Simulation summary

Q: What does PBEsol give for tetragonal Mn2As (space group P4/nmm) (+2.4% [110] uniaxial strain, lateral dimensions fixed)?
A: The theoretical E_g is 0.00 eV.

Q: What does GLLB-SC give for trigonal GeSiP2 (space group P3m1) (at a pressure of 1 GPa)?
A: The theoretical E_g is 1.47 eV.

Q: What does HSE06@PBE give for BaNa2S2 (space group P-3m1)?
A: The theoretical E_g is 4.03 eV.

Q: What does GW (G₀W₀@PBE) give for tetragonal PbTiO3 (space group P4mm)?
A: The theoretical E_g is 3.80 eV.

Experiment gives PbTe (cubic, Fm-3m) at ambient pressure a band gap of 0.29 eV (300 K).
Task: estimate the RPBE result for altaite (PbTe) (at a pressure of 6 GPa).
Answer: theoretical E_g 0.65 eV

Task: estimate the WC result for KLiNb2O6 (space group R3).
Answer: theoretical E_g 3.98 eV

Q: What does LDA give for rhombohedral PtCu6Al (space group R-3m)?
A: The theoretical E_g is 0.00 eV.

When Sr2NiWO6 (I4/m) at ambient pressure is measured, the band gap is 3.3 eV (powder, UV-vis diffuse reflectance).
Q: What does PBE give for Sr2NiWO6 (space group I4/m) (at 10 GPa)?
A: The theoretical E_g is 0.89 eV.

Task: estimate the r²SCAN result for monoclinic Sn2Si3GeN8 (space group Pm).
Answer: theoretical E_g 2.48 eV

Q: What does PBEsol give for a nanosheet of Mo2ReS5Se (uniaxially strained by -2% along a shortest lattice vector)?
A: The theoretical E_g is 0.00 eV.

Q: What does r²SCAN give for monoclinic HfZr2TaSe8 (space group P2/m)?
A: The theoretical E_g is 0.00 eV.

Q: What does LDA (VWN) give for hexagonal Pt2Si (+1.2% [0001] uniaxial strain)?
A: The theoretical E_g is 0.00 eV.

As measured, unstrained PbSe (phase not stated) has a band gap of 0.26 eV (300 K, thermal band gap).
Q: What does LDA give for orthorhombic PbSe (space group Cmcm) (constrained to the PbS lattice) (remark: doubtful)?
A: The theoretical E_g is 0.40 eV.

When MoSSe (P3m1) is measured, the optical gap is 1.68 eV (film, 1 layer, photoluminescence).
Q: What does HSE06@PBE give for hexagonal MoSSe (space group P-6m2)?
A: The theoretical E_g is 1.18 eV.

Task: estimate the r²SCAN result for trigonal Al5GaSb6 (space group P31m).
Answer: theoretical E_g 0.99 eV

In experiments on GaTe0.5Se0.5 (alloy, monoclinic, C2/m), the band gap is 1.8 eV (nanostructure, photoluminescence).
Q: What does PBE give for rhombohedral Ga2TeSe (space group R-3m) ((11-20) plane strained biaxially by +1%)?
A: The theoretical E_g is 0.00 eV.

In experiments on CsPb2Br5 (I4/mcm), the optical gap is 3.8 eV (powder, diffuse reflectance onset).
Task: estimate the HSE06@PBE result for tetragonal CsPb2Br5 (space group I4/mcm).
Answer: theoretical E_g 3.83 eV

As measured, unstrained BaZrO3 (Pm-3m) has a band gap of 4.97 eV (powder, 295 K, diffuse reflectance).
Task: estimate the GW (G₀W₀@PBE) result for cubic perovskite BaZrO3 ((110) plane strained biaxially by +0.8%).
Answer: theoretical E_g 4.41 eV

As measured, LaY (phase not stated) has a band gap of 0 eV (a metal, no gap).
Task: estimate the SCAN result for LaY (space group P-6m2).
Answer: theoretical E_g 0.00 eV

Task: estimate the PBE+U+D3(BJ)-ATM result for tetragonal ZrGeO4 (space group P4/nbm).
Answer: theoretical E_g 3.56 eV

Q: What does PBEsol give for a sheet of BN (+2% biaxial strain in its plane)?
A: The theoretical E_g is 4.48 eV.

Q: What does LAK give for rhombohedral GaScO3 (space group R3)?
A: The theoretical E_g is 4.79 eV.

Task: estimate the r²SCAN result for NiHg4 (space group Im-3m) (at 1.5 GPa).
Answer: theoretical E_g 0.00 eV

Task: estimate the PBEsol result for cubic NdB6 (space group Pm-3m).
Answer: theoretical E_g 0.00 eV